Calculated properties

orthorhombic TaRh₂ [No. 65], biaxially strained by -0.8% in the (001) plane | r²SCAN | volume 15 Å³/atom
gamma-Ge₃N₄ [No. 227], +3% strain applied along the [111] axis | PET-OMat-S (machine-learned potential) | energy relative to the unstrained cell 13.18 meV/atom | uniaxial stress, positive in tension 13.51 GPa
cubic SrPdAu₄ [No. 216] | SevenNet-0 (machine-learned potential) | energy of formation -0.4 eV/atom
trigonal In₃Sn₂ [No. 164] | PBEsol | density of states within about 0.2 eV of the Fermi level 0.492 states/eV per atom
orthorhombic TiSSe [No. 62] | PBEsol | elastic Debye temperature 233.6 K
Cs2HgF5 [P4/mmm] | LDA | density of states within about 0.2 eV of the Fermi level 0.692 states/eV per atom
cubic Sc₆TaSbO₂ [No. 225] | r²SCAN | density of states within about 0.2 eV of the Fermi level 1.183 states/eV per atom
monoclinic K₂LaYTe₄ [No. 10] | vdW-DF-cx | volume 36 Å³/atom
rhombohedral SrPbSn₂O₆ [No. 146], +0.8% strain applied along the [0001] axis | r²SCAN | mean transverse strain -0.176 %
PdNiIn2 [Fm-3m] | PET-OMat-S (machine-learned potential) | lowest optical phonon at the zone centre (negative if imaginary) 91.97 cm⁻¹
triclinic NbS₂IBr [No. 2] | HSE06+D3 | volume 27 Å³/atom
La3Se2SF3 [R32] | r²SCAN | volume 21 Å³/atom
tetragonal ordered Cs₀.₅Rb₁.₅S [No. 115] | PBEsol | lowest optical phonon at the zone centre (negative if imaginary) 43.67 cm⁻¹ | mean electronic relative permittivity 3.367 | long-wavelength refractive index (mean over directions) 1.835
triclinic Cu₂Hg₂In₂TeS₅ [No. 1] | r²SCAN | lattice constant a 7.068 Å | lattice constant b 7.084 Å | lattice constant c 7.105 Å | density 5.982 g/cm³ | mean distance to the nearest neighbour 2.394 Å
Ta2AgPt5 [P4/mmm] | HSE06 | density of states within about 0.2 eV of the Fermi level 0.235 states/eV per atom
monoclinic Cs₃RbCu₂P₂ [No. 6] | PBEsol | energy of formation -0.3 eV/atom
A15 V₃Ga, biaxially strained by +3% in the (001) plane | LDA | theoretical band gap 0.0 eV; vs experimental value: unstrained V3Ga (Pm-3n): band gap 0 eV (a metal, no gap)
ScGa5N6 [P-4m2] | r²SCAN | lowest optical phonon at the zone centre (negative if imaginary) 105.7 cm⁻¹ | mean lattice thermal conductivity at 300 K 80.42 W/(m K) | lattice thermal conductivity across the c axis at 300 K 98.56 W/(m K) | lattice thermal conductivity along the c axis at 300 K 44.14 W/(m K) | mean lattice thermal conductivity at 300 K with a single isotope of each element 89.48 W/(m K)
trigonal Cs₂Mg₂Si₂O₇ [No. 162] | PBEsol (remark: without LO-TO splitting) | top optical phonon 845 cm-1
monoclinic Gd₂La₂O₃N [No. 6] | PBEsol | energy of formation -2.7 eV/atom
tetragonal TaIr₂Cu [No. 139], biaxially strained by +0.8% in the (001) plane | PBEsol (remark: without LO-TO splitting) | top optical phonon 205 cm-1
trigonal TiSi₂C₃ [No. 156] | MS1 | volume 11 Å³/atom
BaCa5Ga2O2 [I4/mmm] | HSE06 | volume 24 Å³/atom
monoclinic In₂STeSe [No. 9] | HSE06 | theoretical band gap 1.9 eV